With DFT-PBEsol, we obtain for 87R-CSi (-1.5% uniaxial strain along [1-100]) a volume per atom of 10.2 Å³/atom. Experimentally, unstrained CSi (R3m) has a volume of 10.36 Å³/atom (diffraction).
Calculations on AlZn<sub>7</sub> (space group Fm-3m, #225) with SG4 yield a volume per atom of 14.5 Å³/atom.
Calculations on GaRhV<sub>6</sub> (space group Pm-3, #200) with PET-OMAD-S (machine-learned potential) yield a volume per atom of 13.1 Å³/atom.
With optB88-vdW, we obtain for Li<sub>2</sub>Se<sub>3</sub>Sn<sub>2</sub> (space group C2/m, #12) a volume per atom of 25.1 Å³/atom.
With DFT (r2SCAN), we obtain for Ir<sub>2</sub>NiOsTa<sub>2</sub>Zn<sub>2</sub> (space group C222, #21) a volume per atom of 14.5 Å³/atom.
With DFT-PBEsol, we obtain for Br<sub>7</sub>KMn<sub>2</sub> (space group Cmmm, #65) (remark: not the ground state) a volume per atom of 30.3 Å³/atom.
Calculations on BiN<sub>2</sub>Y<sub>2</sub> (space group I4/mmm, #139) with rMS-RPBEl yield a volume per atom of 22.8 Å³/atom.
With DFT (r2SCAN), we obtain for AgCu<sub>2</sub>O<sub>10</sub>S<sub>2</sub> (space group C2/m, #12) a volume per atom of 12.0 Å³/atom.